Computed values

Formula	Space group	System	Method	Remark	Result	measured
PtS-type platinous oxide	-	-	DFT (LDA)	-	computed band gap E$_{g}$ 0.00 eV	PtO (phase not stated): band gap = 1.3 eV (anodic passive film on the metal)
C1 Hf1 N2 Ti2	I4/mmm	-	PET-OMAD-S (machine-learned potential)	-	wavenumber of the lowest-lying optical phonon at the Brillouin zone centre (negative if imaginary) 172.3 cm-1	-
Nb1 S1 Se1	-	Ta-on-Nb substitution in a sheet, 14.3% Ta-doped, at an in-plane biaxial strain of +1%	DFT-PBE	-	geometric thickness (center to center of the outermost atoms) 3.232 Å; doped-site bond distance d$_{avg}$, averaged over the 6 nearest neighbours 2.550 Å; per-atom area change ΔA/A$_{0}$ 0.000 %	-
Ni3 Sb2 Sn2	C2/m	(001)-oriented surface, 5.1 Å thick film	DFT-PBEsol	-	near-Fermi-level density of states (DOS, window half-width ≈ 0.2 eV) 0.569 states/eV per atom	-
rubidium hexafluoroantimonate	R-3	-	DFT (LDA)	doubtful: it includes the strain energy of another functional's geometry	ΔE$_{f}$ -2.56 eV/atom	-
Al2 As4 Ga1 Sc1	I4/mmm	C-on-As substitution (next to 2 Al, 2 Ga and 2 Sc), sublattice concentration 1/16	DFT-PBEsol	-	ΔE$_{sub}$ 1.66 eV	-
C1 Hf4 N1	Cmmm	-	DFT (LDA)	-	computed band gap E$_{g}$ 0.00 eV	-
In2AlP3	I-4m2	(100) surface, 8.1 Å film	HSE06@PBE	-	computed band gap E$_{g}$ 1.95 eV	-
Cd3 Ir3 La1 Th2	Amm2	-	DFT (r2SCAN)	-	volume per atom 22.6 Å3/atom	-
C1 In1	Fm-3m	neutral interstitial B atom, supercell size: 32 atoms	DFT (r2SCAN)	-	largest displacement of a host atom 0.673 Å	-
AgCuNiSn	F-43m	(110) surface, 4.4 Å film	PET-OMat-S (machine-learned potential)	-	surface energy 0.81 J/m²	-
C4 Hf3 N2 Zr3	P321	-	DFT-PBEsol	-	volume per atom 12.2 Å3/atom	-
Zr3Ag	P4/mmm	Zn substituting for Ag, under -1% of biaxial strain in the (001) plane, 1 in 8	DFT-PBEsol	-	ΔE$_{sub}$ -0.65 eV	-
ordered Ca$_{0.5}$Sr$_{0.5}$O$_{2}$	I422	(100)-oriented surface, 9.7 Å thick film	DFT-PBEsol	-	surface energy 1.00 J/m²	-
ordered InSe$_{0.5}$S$_{0.5}$	Cm	sheet, 2 layers thick	PET-OMat-S+D3(BJ) (machine-learned potential)	-	energy of cleavage 0.32 J/m²	-
ScAlN2	P4/mmm	(110) surface, 4.3 Å film	DFT (r2SCAN)	-	computed direct band gap 1.441 eV	-
Al1 Ga1 N1 P1	P3m1	(11-20)-oriented surface, 5.3 Å thick film	DFT (LDA)	-	computed direct band gap 1.075 eV	-
C2 Hf1 Si1	P3m1	(11-20)-oriented surface, 5.0 Å thick film	DFT (LDA)	-	IP 3.94 eV	-
LaNi2Ge2	I4/mmm	(100) surface, 4.2 Å film	DFT (LDA)	doubtful: it includes the strain energy of another functional's geometry	surface energy 1.46 J/m²	-
antifluorite Li2S	Fm-3m	(111) surface, 9.9 Å film	HSE03	-	computed direct band gap 4.192 eV	-
Ge3 Si2 Sn1	Pmn2$_{1}$	(100)-oriented surface, 4.1 Å film with H-terminated surfaces	HSE06@PBE	-	computed band gap E$_{g}$ 2.62 eV	-
NaCl-type stannous selenide	-	(001)-oriented surface, 6.0 Å thick film	DFT-PBEsol	-	IP 4.30 eV	SnSe (orthorhombic (GeS-type, Pnma)): ionisation energy = 4.92 eV ((100) face, XPS secondary cut-off)
ScInO3	R-3	(0001) surface, 19.1 Å film	DFT (LDA)	doubtful: it includes the strain energy of another functional's geometry	surface energy 1.35 J/m²	-
Co3 Ir1	P-6m2	-	DFT-PBEsol	-	near-Fermi-level density of states (DOS, window half-width ≈ 0.4 eV) 1.163 states/eV per atom; spin polarization near the Fermi level -13.74 %; largest local spin magnetic moment μ$_{spin}$ 1.724 μ_B	-
Be1 Hg3 S6 Zn2	Cm	-	SevenNet-0+D3(BJ) (machine-learned potential)	-	ΔE$_{f}$ -0.49 eV/atom	-
Ti5 Zr1	P-6m2	Ta-on-Zr substitution, sublattice concentration 1/4	DFT-PBEsol	-	near-Fermi-level density of states (DOS, window half-width ≈ 0.4 eV) 1.229 states/eV per atom	-
W4S5Se3	P3m1	-	hybrid DFT (HSE06)	-	computed largest eigenvalue gap in the neighborhood of the Fermi level 0.990 eV; computed HOMO-LUMO energy gap ΔE$_{HL}$ 0.990 eV	-
elemental silicon	-	(111)-oriented surface, 9.4 Å film with H-terminated surfaces	DFT-PBEsol	-	slab thickness between the outermost non-H nuclei 6.999 Å; closest contact distance among atoms other than hydrogen 2.344 Å	-
Hg1 K4 P2	R-3m	neutral Hg vacancy, 28-atom supercell, elemental reference states	PBE+D3(BJ)	doubtful: it includes the strain energy of another functional's geometry	ΔE$_{f}$ 2.90 eV	-
Al2 O6 Sc1 Y1	R3	Ge-on-Sc substitution, sublattice concentration 1/4	hybrid DFT (HSE06)	-	computed largest eigenvalue gap in the neighborhood of the Fermi level 3.139 eV; computed HOMO-LUMO energy gap ΔE$_{HL}$ 1.696 eV; net spin magnetic moment per cell 1 μ_B; largest local spin magnetic moment μ$_{spin}$ 0.158 μ_B	-
Cd2 Mg1 O3	Cm	-	MACE-MPA-0 (machine-learned potential)	-	ΔE$_{f}$ -1.67 eV/atom	-
Nb5 V2	C2/m	(100)-oriented surface, 4.6 Å thick film	DFT (r2SCAN)	-	near-Fermi-level density of states (DOS, window half-width ≈ 0.2 eV) 0.979 states/eV per atom	-